Calculated properties

DFT-LDA predicts that an atomically thin sheet of Sn2GeSSe5 in Cm (3 layers) (remark: doubtful) has an ionisation energy of 6.14 eV.
AM05 gives the (111) surface of Cs2SnI6 in Fm-3m (13.9 Å film) an ionisation energy of 5.43 eV. Experimentally, Cs2SnI6 (Fm-3m) has an ionisation energy of 5.94 eV (powder, 300 K, UPS).
HSE06@PBE predicts that an atomically thin sheet of In2SeS in R3m (2 layers) (remark: doubtful) has an ionisation energy of 6.46 eV.
DFT (PBE) predicts that an atomically thin sheet of Bi3SbTe6 has an ionisation energy of 5.28 eV.
DFT-LDA predicts that the BaCa2Sb2 (11-20) surface in P-3m1 (10.2 Å film) has an ionisation energy of 3.96 eV.
r2SCAN meta-GGA gives an atomically thin sheet of MgSn3O4 (remark: doubtful) an ionisation energy of 5.63 eV.
DFT (PBEsol) gives the AlBiO3 (11-20) surface in R-3 (10.1 Å film) an ionisation energy of 5.85 eV.
DFT-LDA predicts that a Se-on-N substitution in a sheet of boron nitride (BN) (1 in 16) (remark: doubtful) has an ionisation energy of 3.07 eV.
PBE0@PBE gives the (010) surface of orthorhombic MgGeN2 in Pna21 (10.0 Å film) an ionisation energy of 6.76 eV.
DFT-LDA predicts that a (010) thin film of ditantalum pentoxide (Ta2O5) (about 13 Å thick) has an ionisation energy of 5.95 eV.
revPBE predicts that the (11-20) surface of Ga3Al2P5 in R3m (5.8 Å film) has an ionisation energy of 5.33 eV.
HSE06@PBE gives the Ruddlesden-Popper dibarium stannate (001) surface in I4/mmm (6.6 Å film) an ionisation energy of 4.89 eV.
r2SCAN meta-GGA predicts that the Mg2SnS3 (10-10) surface in P-3m1 (16.4 Å film) has an ionisation energy of 4.06 eV.
HSE06 hybrid DFT gives an atomically thin sheet of W3S4Se2 in Cm (1 layer) (remark: doubtful) an ionisation energy of 6.10 eV.
r2SCAN meta-GGA predicts that a sheet of AlN has an ionisation energy of 5.55 eV.
DFT (PBEsol) gives the bronze-phase titanium(IV) oxide (110) surface (10.7 Å film) an ionisation energy of 7.34 eV. When TiO2 (P42/mnm) is measured, the ionisation energy is 7.67 eV (single crystal, (110) face, UPS work function plus XPS valence-band edge).
BLYP predicts that the alpha-cristobalite silicon(IV) oxide (100) surface (10.2 Å film) has an ionisation energy of 6.97 eV. In experiments on SiO2 (amorphous), the ionisation energy is 9.4 eV.
revPBE+D3(BJ) predicts that an atomically thin sheet of Ga2TeSe (remark: doubtful) has an ionisation energy of 5.36 eV.
DFT-LDA predicts that an atomically thin sheet of Janus PtSSe (1 layer) (remark: doubtful) has an ionisation energy of 6.52 eV.
DFT (PBE) gives the (100) surface of ZrO2 in P42/nmc (9.1 Å film) an ionisation energy of 5.07 eV.
rev-vdW-DF2 predicts that an atomically thin sheet of alpha-germanium(II) sulfide (1 layer) has an ionisation energy of 5.22 eV. Experiment gives GeS (orthorhombic (GeS-type, Pnma)) an ionisation energy of 5.7 eV (photoemission).
DFT (PBE) gives the RbNaTiF6 (110) surface in F-43m (9.0 Å film) an ionisation energy of 8.32 eV.
PBE+D4 gives the hexagonal indium mononitride (11-20) surface (5.3 Å film) an ionisation energy of 5.21 eV.
HSE06 hybrid DFT predicts that a sheet of Mo3S4Te2 (remark: doubtful) has an ionisation energy of 5.14 eV.